Calculated properties

[r2SCAN] Ba2Zn(PO4)2 (space group P-3m1), (10-11) surface (remark: the crystal distorts in a learned potential): semilocal ionisation potential IP = E_vac − EV = 5.37 eV, electron affinity Eea calculated with a semilocal XC functional = 0.18 eV
[r²SCAN+rVV10] ScGe3 (space group Cmcm, #63): enthalpy of formation = -0.42 eV/atom
[r2SCAN] YAu (space group Cmcm, #63): bulk elastic modulus = 90 GPa
[r²SCAN+rVV10] InSbS3 (space group Pnma, #62): bulk elastic modulus = 36 GPa
[r²SCAN+rVV10] Bi6SeO12 (space group R-3): enthalpy of formation = -1.19 eV/atom
[r²SCAN+rVV10] Na3Fe5O9 (space group C2/c, #15): enthalpy of formation = -1.78 eV/atom
[HSE06] Sr2Y2O5 (space group Cmcm, #63): computed Eg^dir = 4.84 eV
[r2SCAN] schafarzikite-type MgSb2O4: ρ = 5.11 g/cc, signed distance to the hull of all other phases (positive above) = -53 meV atom⁻¹, cohesive energy Ec = 4.51 eV/atom [observed: density = 5.09 g/cm³]
[r²SCAN+rVV10] Sr3Ga2O6 (space group I4/mmm, #139): enthalpy of formation = -2.72 eV/atom
[r2SCAN] La3Ir2B2N3(001) slab (space group I4/mmm, #139): surface formation energy = 0.94 J/m²
[r2SCAN] MnNi6As (space group Fm-3m, #225): bulk elastic modulus = 188 GPa
[r²SCAN+rVV10] CsKGeS3 (space group C2/m, #12): shear modulus of elasticity = 9 GPa, elastic modulus = 23 GPa
[r²SCAN, harmonic] Ag4Cd3Al (space group P4/mmm, #123): minimum optical phonon frequency at q = 0 (r2SCAN, imaginary given as negative) = 45 cm^-1, r2SCAN maximum zone-center phonon frequency without the nonanalytic correction = 232 cm^-1, minimum r2SCAN phonon frequency at cell-doubling zone-boundary points (negative if imaginary) = 25 cm^-1, largest imaginary phonon frequency (r2SCAN, given as negative, 0 if none) = 0 cm^-1, maximum phonon energy ħω_max (r²SCAN) = 271 cm^-1, r2SCAN phonon frequency averaged over all modes = 108 cm^-1
[r²SCAN+rVV10] La4Se2I3 (space group P-3m1, #164): mean atomic volume = 33.7 A^3/atom
[optB86b-vdW] RbIrAs (space group P4/nmm): net magnetization = 0.00 μ_B/atom
[r2SCAN] Ga(IO3)3(11-20) slab (space group P63, #173) (remark: perhaps lowered by a distortion): surface formation energy = 0.49 J/m²
[r2SCAN] L12 ScGa3 (space group Pm-3m, #221): bulk elastic modulus = 83 GPa
[r2SCAN] Gd2ZrO5(011) slab (space group Cmcm, #63): surface formation energy = 1.03 J/m²
[r2SCAN] SrMg3SiN4(101) slab (space group I41/a, #88): surface formation energy = 1.73 J/m²
[r2SCAN] SrIr4In2Ge4 (space group I-42m, #121): net magnetization = 0.00 μ_B/atom
[r2SCAN] AgSc8In7F48 (space group R-3, #148) (remark: the magnetic order is undecided): net magnetization = 0.03 μ_B/atom
[r2SCAN] Nd2Co2Ga(011) slab (space group Immm, #71): surface formation energy = 1.07 J/m²
[r2SCAN] NaLiO(001) slab (space group P4/nmm, #129): surface formation energy = 0.51 J/m²
[r²SCAN+rVV10] BiSb7Te12(001) slab (space group C2/m, #12): semilocal ionisation potential IP = E_vac − EV = 4.76 eV, electron affinity Eea calculated with a semilocal XC functional = 4.39 eV
[PBEsol] Zr5Sn2C3 (space group R-3m, #166): shear modulus of elasticity = 102 GPa, elastic modulus = 251 GPa
[r2SCAN] CaGdZn4(010) slab (space group Imm2, #44): surface formation energy = 1.08 J/m²
[r2SCAN] K3AuSn4 (space group Pmmn, #59): enthalpy of formation = -0.39 eV/atom
[r²SCAN+rVV10] NaSbSe2 (space group R-3m, #166): enthalpy of formation = -0.73 eV/atom
[r2SCAN] Y3In5 (space group Cmcm, #63): mean atomic volume = 25.9 A^3/atom
[r²SCAN+rVV10] Sc2AsTe (space group R-3m), (10-14) surface: WF = 3.53 eV
[HSE06] Ge2SeS (space group Pmc21): computed E_gap = 1.60 eV [observed: Ge2SeS (alloy, Pnma): band gap = 1.38 eV (polarised absorption and photoreflectance)]
[r²SCAN+U] Ca2FeO4 (space group Cmce, #64), neutral Fe vacancy defect (VFe): change in total cell magnetization due to one vacancy = -8 Bohr magnetons